DFT results

crystal, symmetry, system, functional, remark, result, expt.
Ni-Sn-Bi compound Ni₉Sn₂Bi₂, "I4mm, no. 107", (001) slab, r2SCAN meta-GGA, -, surface energy 0.23 J/m^2, -
cubic BAs, F-43m, -, HSE06+D3, -, volume per atom 13.2 A^3/atom, volume 13.63 Å³/atom (diffraction)
Lu3InSe6, C2/m, (131) surface, r2SCAN+rVV10, -, surface energy 0.57 J/m^2, -
Nb-Re compound Nb₃Re, "Fm3̄m, no. 225", -, r2SCAN meta-GGA, -, net magnetization 0.00 Bohr magnetons per atom, -
TiRu (B₂) structure at a richness in ruthenium of 0.73, -, -, PBE surface energies in the Wulff construction, -, percentage of {100} facets 0.373 %; fraction of the surface made up of the dominant crystal faces 45.5 %, -
SrTiO3, Cmcm, -, r2SCAN+rVV10, -, volume per atom 12.2 A^3/atom, SrTiO3 (Pm-3m): volume 11.91 Å³/atom (diffraction)
protactinium platinum germanide PaPt₃Ge, "P4mm, no. 99", -, r2SCAN meta-GGA, -, ΔEf -0.87 eV/atom, -
La-Th-Tc-Os compound LaThTc₃Os, "C2/m, no. 12", -, DFT (PBE), -, net magnetization 0.00 Bohr magnetons per atom, -
AlSbO₄ (aluminum antimonate), "P2/c, no. 13", (010) slab, r2SCAN+rVV10, -, surface energy 1.83 J/m^2, -
Si(001) + 1 C + 3 O + 2 H (structure 781414), -, -, r2SCAN meta-GGA, -, energy relative to the starting structure -0.82 eV, -
AuCu3-type ThSn3, Pm-3m, -, DFT (PBE), -, ΔEf -0.44 eV/atom, -
Zr2CH, P3m1, face: (0 0 1), "a learned potential, on slabs that it relaxed and DFT didn't", -, "Wulff-averaged surface energy from slabs optimized by a machine learning interatomic potential without DFT relaxation 1.89 J/m^2; fractional contribution of the dominant facet family to the Wulff surface area, using MLFF-relaxed rather than DFT-relaxed slabs 67 %; flatness of the Wulff construction from slabs optimized with a machine-learned interatomic potential and not with DFT 1.4; elongation of the equilibrium crystal shape from slabs relaxed with a machine-learned potential rather than DFT 1; Wulff shape sphericity (MLIP-relaxed slabs, no DFT relaxation) 0.85; A({001})/A_total in the Wulff construction (slabs relaxed by MLIP only, not DFT) 28 %", -
zinc-blende boron phosphide, -, -, r2SCAN+rVV10, -, calculated E_gap 1.38 eV, band gap 2.1 eV (indirect)
1:1:1 H/I/SH-terminated Si(111) surface (ε = −2.5%), -, -, DFT (PBEsol), counted from the hydrogen-terminated face, induced surface stress -0.179 N/m, -
Mo₃Ge₄Si₂, "Pnma, no. 62", -, r2SCAN meta-GGA, -, ΔEf -0.25 eV/atom, -
Mg-Ir compound MgIr₃, "I4/mmm, no. 139", -, r2SCAN meta-GGA, -, net magnetization 0.00 Bohr magnetons per atom, -
Cs₃Gd(PO₄)₂, "P2₁, no. 4", -, r2SCAN meta-GGA, the magnetic order is undecided, largest atomic magnetic moment 6.84 μ_B; Js 0.30 T, -
indium gallium sulfide InGaS₃, "Cc, no. 9", -, r2SCAN meta-GGA, -, volume per atom 23.7 A^3/atom, -
Na₃POS₃ (sodium trithiophosphate), "R3m, no. 160", "ion: Na, by: vacancy, directions: 3", "r2SCAN (on a learned potential's structures, which DFT didn't relax again where its forces were small, with any size correction from that potential's own relaxations)", -, activation barrier for sodium vacancy migration in three dimensions 0.13 eV, -
Zr-Ir-Au-Al compound ZrIr₅AuAl₃, "I4/mmm, no. 139", -, r2SCAN meta-GGA, -, crystal density 15.09 g cm⁻³; E_hull (compound itself excluded from the hull) 40 meV/atom; cohesive energy 6.42 eV/atom; DOS at the Fermi level 0.41 per eV per atom, -
Rb₂CF₆, "I4̄2m, no. 121", -, DFT (PBE), -, crystal density 2.59 g cm⁻³; E_hull (compound itself excluded from the hull) 41 meV/atom; cohesive energy 4.00 eV/atom, -
Heusler YPd₂Bi, -, (331) slab, r2SCAN meta-GGA, -, surface energy 0.96 J/m^2, -
"WSe2, doped with 10^19.7 cm⁻³ As, grown at 1100 °C with anion share 0.15 and 10^−3.5 bar of hydrogen, annealed at 425 °C", -, -, VASP (PBEsol with hybrid band edges), "in holes, at the solubility limit", log₁₀(doping limit/cm⁻³) 18.67, -
La2SbO2, Cmce, -, HSE06 hybrid DFT, -, calculated minimum direct band gap 1.34 eV, -